First-principles data

Within r2SCAN meta-GGA, Ca$_{2}$Ni in #63 is found to have a V/N of 28.3 A^3/atom.

Na$_{2}$BaCuV$_{2}$O$_{8}$ in #15 was studied in r2SCAN+U, where its V/N equals 13.3 A^3/atom. As measured, Na2BaCuV2O8 (C2/c) has a volume of 13.44 Å³/atom (diffraction).

Ni15IrZn4 in P4/mmm was studied in r2SCAN meta-GGA, where its V/N equals 11.1 A^3/atom.

C$_{5}$H$_{12}$ClN in #14 was studied in r2SCAN+rVV10, where its V/N equals 8.7 A^3/atom. In the lab, it shows a volume of 9.64 Å³/atom (291 K, diffraction).

RhPt$_{2}$ in #164 was studied in r2SCAN meta-GGA, where its V/N equals 14.9 A^3/atom.

Within r2SCAN+rVV10, KCeAgTe$_{4}$ in #59 is found to have a V/N of 30.6 A^3/atom.

CuZn$_{2}$In in #11 was studied in r2SCAN meta-GGA, where its V/N equals 16.3 A^3/atom.

Y$_{5}$Co$_{2}$Si in #140 was studied in r2SCAN meta-GGA, where its V/N equals 23.6 A^3/atom.

Within r2SCAN meta-GGA, TiVAs$_{2}$ in #164 is found to have a V/N of 17.3 A^3/atom.

Within r2SCAN meta-GGA, BaIrPd2In4 in R-3m is found to have a V/N of 23.3 A^3/atom.

CuMg$_{6}$ZnO$_{8}$ in #123 was studied in r2SCAN meta-GGA, where its V/N equals 9.3 A^3/atom.

Within r2SCAN meta-GGA, NiPdCuAl in #119 is found to have a V/N of 12.5 A^3/atom.

Within r2SCAN meta-GGA, Fe$_{2}$Rh$_{4}$Ir$_{3}$ in #12 is found to have a V/N of 13.6 A^3/atom.

NbVInC in P-3m1 was studied in r2SCAN meta-GGA, where its V/N equals 14.7 A^3/atom.

BaRuIrP2 in I-4m2 was studied in r2SCAN meta-GGA, where its V/N equals 20.0 A^3/atom.

Within r2SCAN meta-GGA, Ti$_{2}$VAu in #131 is found to have a V/N of 15.9 A^3/atom.